Calculated properties

Calculations on hexagonal BaAu5 in #191 (uniaxial strain ε = +4.5% along [1-100]) with DFT (PBEsol) yield a cell volume per atom of 21.7 Å3/atom. As measured, unstrained BaAu5 (P6/mmm) has a volume of 21.23 Å³/atom (diffraction).

Calculations on tetragonal TiNbCN in #123 with WC yield a cell volume per atom of 10.4 Å3/atom.

Calculations on trigonal TaW3Mo2N6 in #156 (under biaxial strain of +0.8% in the (0001) plane) with DFT (r2SCAN) yield a cell volume per atom of 10.4 Å3/atom.

Calculations on cubic NaAgO in #216 with WC yield a cell volume per atom of 14.7 Å3/atom. When NaAgO (I-4m2) is measured, the volume is 17.37 Å³/atom (diffraction).